According to optB88-vdW, BaHfS3 (P3m1) has a cell volume per atom of 25.5 Å^3/atom. According to WC, Cu2Sc3GaO8 (R-3m) (remark: doubtful) has a mean density of states in a window of roughly ±0.4 eV centred on EF of 0.518 states/eV per atom and a spin polarisation of the electronic states near the Fermi level of -67.20 %. At the PET-OMat-S (machine-learned potential) level, NbCu (R-3m) shows a heat of formation of 0.26 eV atom⁻¹. At the PBEsol level, Li7VO6 (R3) (remark: doubtful) shows a CBM effective mass of 2.07 m₀. At the PET-OMat-S (machine-learned potential) level, NbWGeSi3 (Amm2) (+2.4% equibiaxial strain in (100)) shows a cell volume per atom of 15.2 Å^3/atom. According to rev-vdW-DF2, Sc2InN3 (Immm) has a theoretical minimum direct band gap of 1.629 eV. According to PBEsol, Fe6PtCo (P4/mmm) (-1.5% equibiaxial strain in (110)) has a net magnetization of 2.25 Bohr magnetons per atom. At the PBEsol level, TiTaRu2 (P4/mmm) shows a C13 of 219.6 GPa, a C33 of 320.6 GPa, a C44 of 94.83 GPa, a νH of 0.347, a longitudinal sound velocity vl (polycrystalline) of 5.494 km s⁻¹ and a transverse sound velocity vt of the polycrystalline aggregate of 2.658 km s⁻¹. At the MACE-MPA-0 (machine-learned potential) level, ErVO4 (I-4m2) shows a cell volume per atom of 13.7 Å^3/atom. In the lab, ErVO4 (I41/amd) shows a volume of 13.17 Å³/atom (diffraction). According to PBEsol, monoclinic Cd3TeO6 (+3% equibiaxial strain in (010)) has a maximum distance from O to its first-shell neighbors of 1.977 Å and a strain perpendicular to the (010) plane of -2.646 %. According to PBE, W3N8 (Cmmm) (-0.5% equibiaxial strain in (100)) has a maximum distance from W to its first-shell neighbors of 2.253 Å and a strain perpendicular to the (100) plane of 0.268 %. According to PBEsol, LaBi3O8 (Cm) has a theoretical band gap of 0.79 eV.